compound & symmetry & system & method & remark & result & measured \\
\hline
HfTa2Nb3C6 & P4/mmm & - & PET-MAD-S 1.6 (machine-learned potential) & - & min. optical phonon freq. at Γ (imag. as negative) 65.60 cm⁻¹ & - \\
tetragonal LaTeSe₂O & P4/nmm, #129 & - & r2SCAN & - & C$_{33}$ 92.96 GPa; C$_{44}$ 19.81 GPa; ν$_{VRH}$ 0.297; longitudinal wave velocity of the polycrystalline aggregate 4.115 km/s; shear sound speed (polycrystalline) 2.209 km/s; Debye temperature from elastic wave velocities 254.7 K & - \\
VRu2 & Immm & +1.6% biaxial strain in the (100) plane & PBEsol & - & min. optical phonon freq. at Γ (imag. as negative) 80.52 cm⁻¹ & - \\
Si & Ia-3 & - & Tersoff (force field) & - & mean atomic volume 18.3 Å³/atom & volume = 18.26 Å³/atom (diffraction) \\
Sn4S7O & P1 & - & MACE-MPA-0 (machine-learned potential) & without LO-TO splitting & top zone-centre optical mode 712 cm⁻¹ & - \\
Ta$_{3}$WN$_{4}$ & #187 & - & PET-MAD-S 1.6 (machine-learned potential) & - & E$_{form}$ -1.04 eV/atom & - \\
LiMgRhH6 & F-43m & - & MACE-MPA-0 (machine-learned potential) & without LO-TO splitting & top zone-centre optical mode 1924 cm⁻¹ & - \\
CaCuO2 & P4/mmm & - & rev-vdW-DF2 & - & mean atomic volume 12.0 Å³/atom & - \\
CdHg2In3Sb3Te3 & Cm & - & HSE06 & - & E$_{form}$ -0.31 eV/atom & - \\
B3 beryllium monosulfide & - & (110) plane strained biaxially by +2% & QSGW & - & computed direct gap E$_{g}$,dir 7.375 eV & - \\
BeAl$_{2}$Te$_{3}$Se & #1 & +1.5% axial strain in the [100] direction & PET-MAD-S 1.6 (machine-learned potential) & - & ΔE vs. the undeformed cell 0.854 meV/atom; applied uniaxial stress (σ > 0 for tension) 0.675 GPa & - \\
HgGaAlS$_{3}$Se & #1 & - & PBEsol & - & static dielectric constant κ 11.4 & - \\
HfZrPt2Ga4 & Amm2 & - & HSE06 & - & mean atomic volume 16.7 Å³/atom & - \\
Ru2Al3 & I4/mmm & - & r2SCAN & - & E$_{form}$ -0.77 eV/atom & - \\
SrCoO6Br & P312 & +0.5% uniaxial strain along [0001] & PBEsol & doubtful & static dielectric constant κ 13.3 & - \\
Hf$_{3}$VP$_{4}$ & #156 & keeping the Hf$_{3}$TiP$_{4}$ lattice & HSE06 & - & density of states N(E) averaged over approximately E$_{F}$ ± 0.2 eV 0.269 states/eV per atom; spin polarisation near the Fermi level -3.45 %; maximum spin magnetic moment on a single atom 2.129 μB & - \\
ScInGa$_{2}$N$_{4}$ & #166 & (0001) plane strained biaxially by -1.2% & PBEsol & - & perpendicular strain ε$_{⊥}$ along the (0001) normal 0.570 % & - \\
TiFe2Ga & Fm-3m & - & MS2 & - & mean atomic volume 12.0 Å³/atom & volume = 12.54 Å³/atom (diffraction) \\
Zr$_{3}$In$_{2}$Al & #123 & - & HSE06 & - & density of states N(E) averaged over approximately E$_{F}$ ± 0.2 eV 0.510 states/eV per atom & - \\
Be$_{2}$HgSSe$_{2}$ & #36 & - & r2SCAN & - & mean atomic volume 19.5 Å³/atom & - \\
Ga$_{4}$P$_{2}$AsSb & #156 & - & PBEsol+D3 & - & mean atomic volume 22.7 Å³/atom & - \\
Hf3S2Se3Te & P3m1 & -2.4% biaxial strain in the (0001) plane, other dimensions held & rVV10 & without LO-TO splitting & top zone-centre optical mode 303 cm⁻¹ & - \\
Ag$_{3}$Sn$_{4}$ & #166 & - & WC & without LO-TO splitting & top zone-centre optical mode 185 cm⁻¹ & - \\
V$_{4}$MoAl & #123 & under an applied pressure of 2 GPa & HISS & - & mean atomic volume 13.5 Å³/atom & - \\